{"formula": "AlGa5P5As", "sg": "#8", "xc": "MACE-MPA-0 (machine-learned potential)", "remark": "without LO-TO splitting", "maximum zone-center phonon frequency (no LO-TO splitting) [cm^-1]": 401}
{"formula": "Pb2ZrRuO6", "sg": "P4mm", "case": "at 8 GPa", "xc": "r²SCAN", "calculated bandgap [eV]": 0.00}
{"formula": "BiTaAs2Cl2", "sg": "P-6m2", "xc": "LDA", "density of states N(E) averaged over approximately E_F ± 0.2 eV [states/eV per atom]": 0.520}
{"formula": "Sn2ZrSr3O9", "sg": "#65", "case": "biaxially strained by -1% in the (010) plane", "xc": "rigid-ion Morse (force field)", "E(ε) − E(0) [meV per atom]": 2.810, "mean in-plane stress σ_∥ (positive = tensile) [GPa]": -3.317}
{"formula": "Cu2LaGe2", "sg": "#139", "xc": "GGA-PBE", "ΔH_f [eV/atom]": -0.53}
{"formula": "Bi2STe2", "sg": "#160", "case": "under an applied pressure of 3 GPa", "xc": "HSE06@PBE", "calculated minimum direct band gap [eV]": 0.816, "observed": "Bi2STe2 (R-3m) at ambient pressure: band gap 0.22 eV (polycrystal, from the Seebeck coefficient against temperature)"}
{"formula": "AlAgCoAs", "sg": "#6", "case": "biaxially strained by -0.75% in the (001) plane", "xc": "GGA-PBE", "cell volume per atom [Å3/atom]": 15.5}
{"formula": "ordered W0.25Mo0.75S2", "sg": "#44", "case": "+1.6% (010) biaxial strain, out-of-plane dimension fixed", "xc": "vdW-DF-cx", "electron band mass [m_0]": 0.64}